Compound & Symmetry & Method & Cell volume per atom [A^3/atom] & expt. \\
\hline
Zn$_{2}$TeSe & R3m & r2SCAN & 25.6 & - \\
InGa$_{3}$N$_{4}$ & Pmn2$_{1}$ & HSE06 & 12.3 & - \\
CsCd$_{2}$Br$_{5}$ & P2$_{1}$/m & r2SCAN+rVV10 & 32.5 & - \\
KPb$_{4}$S$_{5}$ & C2/m & r2SCAN+rVV10 & 26.1 & - \\
InSiSe$_{3}$ & P$\bar{3}$1m & r2SCAN+rVV10 & 25.0 & - \\
CaAl$_{4}$ & I4/mmm & r2SCAN & 21.0 & - \\
YAu$_{2}$ & Imma & r2SCAN & 21.7 & - \\
Ba4Sr8Ca & R-3m & r2SCAN+rVV10 & 55.9 & - \\
Ag$_{2}$InAlO$_{4}$ & P$\bar{3}$m1 & r2SCAN & 12.8 & - \\
Y3ThMn4Si4 & P4mm & r2SCAN & 19.7 & - \\
RbNTeO$_{3}$F$_{4}$ & P$\bar{1}$ & HSE06 & 17.5 & RbNTeO3F4 (P1): volume = 16.37 Å³/atom (diffraction) \\
Cu2SiTe3 & Imm2 & r2SCAN & 26.0 & - \\
HgZn2S3 & Cmc21 & r2SCAN+rVV10 & 21.2 & - \\
Y$_{2}$PS & R$\bar{3}$m & r2SCAN & 22.1 & - \\
Cu$_{2}$Ga$_{2}$Te$_{3}$Se & C2 & HSEsol & 25.3 & - \\
LuNi$_{2}$ Laves phase & - & r2SCAN & 14.3 & volume = 14.81 Å³/atom (diffraction) \\
Ge$_{2}$Te$_{3}$ & P$\bar{3}$1m & r2SCAN+rVV10 & 29.5 & - \\
Sc$_{6}$NiTe$_{2}$ & P$\bar{6}$2m & r2SCAN+rVV10 & 21.4 & - \\
MgZnS$_{2}$ & I$\bar{4}$2d & HSE06 & 21.3 & - \\
V$_{2}$AlB$_{6}$ & P6/mmm & PBEsol & 7.8 & - \\
tetragonal tungsten silicide & I4/mmm & r2SCAN & 13.4 & volume = 13.48 Å³/atom (diffraction) \\
Pr$_{2}$NCl & P6$_{3}$/mmc & vdW-DF3-opt2 & 20.7 & - \\
LuN (lutetium(III) nitride) & Fm$\bar{3}$m & r2SCAN & 13.3 & volume = 13.53 Å³/atom (diffraction) \\
Fe$_{7}$Al$_{3}$ & C2/m & r2SCAN & 12.3 & - \\